First-principles data

Crystal, Symmetry, Case, Method, Remark, Result, measured
Si3Ti5, "P63/mcm, #193", -, DFT-PBE, -, electronic DOS in a window of about ±0.4 eV centered on the Fermi energy 0.729 states/eV per atom, -
NiPt, "R-3m, #166", +2% isotropic strain within the (0001) plane, DFT-PBEsol, -, electronic DOS in a window of about ±0.2 eV centered on the Fermi energy 1.574 states/eV per atom; mean Fermi speed 3.098 10⁵ m/s; spin polarisation of the electronic states near the Fermi level -68.47 %; max. atomic spin moment m_s 0.844 Bohr magnetons, "unstrained Ni0.5Pt0.5 (alloy, Fm-3m): ordered moment 0.28 μB (for Ni, magnetic diffuse neutron scattering)"
zinc-blende CdTe, F-43m, +0.8% uniaxial strain along [001], DFT-r2SCAN, -, volume per atom 35 A^3/atom, unstrained CdTe (F-43m): volume 34.01 Å³/atom (diffraction)
CdHgTe2, "Pmc21, #26", +2.4% uniaxial strain parallel to [100], AM05, -, elastic strain energy 2.365 meV/atom; uniaxial stress (tension positive) 0.893 GPa, -
Al2Ga5InN8, "P-42m, #111", -, DFT-r2SCAN, -, volume per atom 12 A^3/atom, -
Mo3S8W, "Pmm2, #25", +1.5% isotropic strain within the (010) plane, r2SCAN+D3(BJ), -, CBM effective mass 0.60 m₀, -
Ge3Si3N8, Pm, -, optB88-vdW, -, computed smallest direct gap 2.997 eV, -
Cl2Cu2P2Sn, "Fmm2, #42", -, DFT-PBE, -, electronic DOS in a window of about ±0.2 eV centered on the Fermi energy 0.335 states/eV per atom, -
cubic KO3Ta, -, -, MACE-MPA-0+D3(BJ) (machine-learned potential), -, volume per atom 13 A^3/atom, "volume 12.69 Å³/atom (298 K, diffraction)"
cubic perovskite KNiF3, Pm-3m, "+2.4% uniaxial strain along [110], other dimensions held", PBE+U, -, max. atomic spin moment m_s 1.823 Bohr magnetons, "unstrained KNiF3 (cubic, Pm-3m): ordered moment 2.2 μB (for Ni, 4.2 K)"
Bi3GeSbTe7, "P3m1, #156", -, DFT (LDA), doubtful: the gap is so narrow that the bands may be inverted, CBM effective mass 0.09 m₀, -
Ge2N4Si, "Pm, #6", -, HSE06@PBE, -, computed smallest direct gap 4.480 eV, -